Calculated properties

Crystal & Symmetry & System & Method & Result & observed \\
\hline
B1 Br2 O3 Rb1 Zn2 & R32 & - & r²SCAN & hole effective mass (harmonic mean over directions) 2.129 m_e & - \\
Sr2WO5 & C2/c & -2.4% biaxial strain in the (001) plane & PBEsol & calculated band gap E$_g$ 2.45 eV & unstrained Sr2WO5 (Pna21): band gap = 4.0 eV (powder, UV-vis diffuse reflectance) \\
Au1 Cu1 Mg1 Ti1 & F$\bar{4}$3m & - & LDA & calculated band gap E$_g$ 0.00 eV & - \\
Au1 Ba1 Ga2 In1 & Imm2 & in the BaZnInGa$_2$ lattice & vdW-DF-cx & electronic density of states near the Fermi level (within about 0.2 eV) 0.392 states/eV per atom & - \\
CuAgZnGeS4 & I-4 & - & HSE06 & volume per atom 20.3 Å³/atom & - \\
Ag1 Br6 Na1 Sn2 & R3 & - & PBEsol & bulk modulus 21 GPa & - \\
PbCd3Se3Te & Pmm2 & - & LDA & calculated direct band gap 1.454 eV & - \\
ordered Zn$_{0.5}$Cd$_{0.5}$S & P$\bar{4}$m2 & - & PET-OMAD-S (machine-learned potential) & volume per atom 21.8 Å³/atom & - \\
magnesium aluminate spinel & - & uniaxially strained by -1.2% along [111] & MACE-MPA-0 (machine-learned potential) & volume per atom 9.6 Å³/atom & unstrained MgAl2O4 (Fd-3m): volume = 9.45 Å³/atom (diffraction) \\
orthorhombic chromium monoboride & - & - & SCAN+rVV10 & electronic density of states near the Fermi level (within about 0.2 eV) 0.592 states/eV per atom; mean Fermi velocity ⟨v$_F$⟩ 3.649 10⁵ m/s & - \\
AgInAt4 & I-4 & - & PET-MAD-S 1.6 (machine-learned potential) & volume per atom 42.5 Å³/atom & - \\
InB3As4 & R3m & at 10 GPa & PBEsol+SOC & electronic density of states near the Fermi level (within about 0.2 eV) 0.201 states/eV per atom & - \\
4H-silicon carbide & - & (11$\bar{2}$0) in-plane biaxial strain of -1% & HSE06 & calculated band gap E$_g$ 3.10 eV & unstrained SiC (4H, P63mc): band gap = 3.2 eV (300 K) \\
Au1 In4 Ni1 & P4/mmm & - & PET-OMat-S (machine-learned potential) & lowest zone-centre optic mode frequency (negative when imaginary) 68.74 cm^-1 & - \\
Ba1 F1 Ni1 P1 & P4/nmm & (001) in-plane biaxial strain of -1.6% & PBEsol & electronic density of states near the Fermi level (within about 0.2 eV) 0.428 states/eV per atom; E$_{strain}$ 3.647 meV atom⁻¹; average in-plane normal stress (+ tensile, − compressive) -1.998 GPa & - \\
Re3 S3 Se2 Te1 & Cm & - & LDA & electronic density of states near the Fermi level (within about 0.4 eV) 0.418 states/eV per atom & - \\